First-principles data

## Ti2CrN3 [P-3m1]
AM05 results
magnetic moment: 0.32 μB per atom

## SnSiGe [Cm]
PBE results
length of lattice vector a: 13.88 angstrom
b: 4.204 angstrom
length of lattice vector c: 5.975 angstrom
mass density: 4.616 g cm⁻³
nearest-neighbor distance averaged over all atoms: 2.497 angstrom
lattice angle β of the conventional cell: 115.1 °

## PtAgCuAl [Pmmm], biaxially strained by +2% in the (001) plane
PET-MAD-S 1.6 (machine-learned potential) results
strain energy per atom: 7.440 meV atom⁻¹
average in-plane stress (tensile positive): 3.928 GPa

## ZrSi3O8 [P3], pressure: 1.5 GPa
LAK results
electron band mass: 0.62 m0

## 1T-platinum diselenide [P-3m1], under uniaxial strain of -2% in the [0001] direction
LDA results
V/N: 18.9 A^3/atom
experiment: unstrained PtSe2 (P-3m1): volume 20.18 Å³/atom (diffraction)

## BaSrHf2O6 [P4/mmm], on the lattice of BaSrTi2O6
PBE results
computed band gap Eg: 3.85 eV

## B3PAs2 [Imm2]
GFN1-xTB (tight binding) results
electron band mass: 0.37 m0

## AuAgSn2 [Pmma]
AM05 results
density of states within about 0.2 eV of the Fermi energy: 0.341 states/eV per atom